DFT (r2SCAN) run on monoclinic Mg2Zn5CdO8 in Pm, #6 finished: harmonic mean of the directional hole effective masses = 0.712 m_e, ΔE_mix vs. Pm MgZn3O4 and Pm MgCd3O4 = 14.25 meV atom⁻¹
DFT (r2SCAN) run on tetragonal SnSi2(110) in I41/amd, #141, film thickness 7.0 Å finished: electronic DOS in a window of about ±0.2 eV centered on the Fermi energy = 0.366 states/eV per atom
DFT (r2SCAN) run on TlAlPAs in R3m, Ti substituting for Tl (next to 1 As and 3 P), 1 in 8 (remark: doubtful: it includes the strain energy of another functional's geometry) finished: energy of substitution = -1.33 eV
RPBE run on B1 hafnium mononitride(001), film thickness 18.2 Å finished: electronic DOS in a window of about ±0.2 eV centered on the Fermi energy = 0.293 states/eV per atom
DFT (r2SCAN) run on CsCNS in Pnma finished: V/N = 26.6 A^3/atom [observed: volume = 26.31 Å³/atom (diffraction)]
RPBE run on rhombohedral Al4HfZrC5 in R3m, #160, neutral v_Al (site 2 of 4), supercell size: 33 atoms (remark: doubtful) finished: electronic DOS in a window of about ±0.4 eV centered on the Fermi energy = 0.286 states/eV per atom
PBE+D3(BJ) run on rhombohedral yttrium monochloride in R-3m, #166, atomically thin sheet, 3-layer slab finished: energy of cleavage = 0.24 J m⁻²
DFT (PBEsol) run on Na5ReO6 in C2/m, neutral Na vacancy (site 3 of 3), 36-atom cell finished: calculated largest gap near EF = 2.228 eV, calculated HOMO-LUMO gap = 0.000 eV
DFT (PBE) run on hexagonal close-packed aluminium(11-20), film thickness 8.5 Å finished: electron work function = 4.04 eV [observed: Al (fcc, Fm-3m): work function = 4.08 eV]
r2SCAN+D3(BJ) run on trigonal NbSn2S6 in P-3m1, #164 finished: cell length a = 3.568 Å, c = 17.70 Å
DFT-LDA run on Ta2Nb4C3 in C2/m finished: cell length a = 11.19 Å, unit-cell edge length b = 3.087 Å, c = 7.257 Å, ρ = 10.51 g/cm3, average nearest-neighbour interatomic distance = 2.164 Å, cell angle beta (conventional cell) = 103.9 degrees
DFT (PBE) run on monoclinic MgZn3O4 in Pm, #6, N_O (site 4 of 4), dopant: N, 12.5% finished: cell length a = 5.282 Å, unit-cell edge length b = 3.307 Å, c = 5.653 Å, average distance from the dopant site to its 4 nearest neighbors = 1.988 Å, ΔV_atom/V_atom = 0.395 %